DFT results

According to LC-ωPBE, defect chalcopyrite In2HgSe4 (lattice parameters and atomic positions from r2SCAN+rVV10) has a calculated band gap of 5.78 eV. Experimentally, it has a band gap of 1.45 eV.

According to B3LYP, orthorhombic Bi2S3 has a calculated band gap of 2.46 eV. In experiments on it, the band gap is 1.3 eV (orthorhombic).

At the r2SCAN0 level, TiMnO3-I (after r2SCAN+U structural relaxation) shows a calculated band gap of 4.72 eV.

At the r2SCANh level, zinc-blende CuCl in F-43m shows a calculated band gap of 1.90 eV. Experimentally, it has a band gap of 3.42 eV (zincblende, 4 K, exciton absorption series).

At the r2SCAN+D3 level, AlV4S8 in F-43m shows a calculated band gap of 0.00 eV.

According to HSE06, Ba6Al4B14O33 in P-1, no. 2 has a calculated band gap of 6.25 eV.

According to G0W0 from r2SCAN, tetragonal BiOI (lattice parameters and atomic positions from r2SCAN+rVV10) has a calculated band gap of 2.77 eV. Measurements on it find a band gap of 1.7 eV (matlockite, approximate value).

At the r2SCAN+rVV10 level, TbRbSe2 in R-3m, no. 166 (remark: 4f levels left out) shows a calculated band gap of 2.21 eV.

According to HSE06, corrected for spin-orbit coupling, CdSb in Pbca has a calculated band gap of 0.51 eV. Experiment gives it a band gap of 0.48 eV (orthorhombic).

At the r2SCANh level, Cu2BaGeS4 in P3_121, no. 152 (geometry optimized with r2SCAN) shows a calculated band gap of 2.18 eV. When Cu2BaGeS4 (P3121) is measured, the band gap is 2.47 eV (powder).

At the evGW0 level, SrBi2O6 in P-31m (on the r2SCAN structure) shows a calculated band gap of 3.33 eV. When SrBi2O6 (P-31m) is measured, the optical gap is 2.0 eV (diffuse reflectance).

At the optB88-vdW level, CrSb2 in Pnnm shows a calculated band gap of 0.00 eV. In experiments on it, the band gap is 0.16 eV (300 to 550 K, thermal gap, resistivity versus temperature).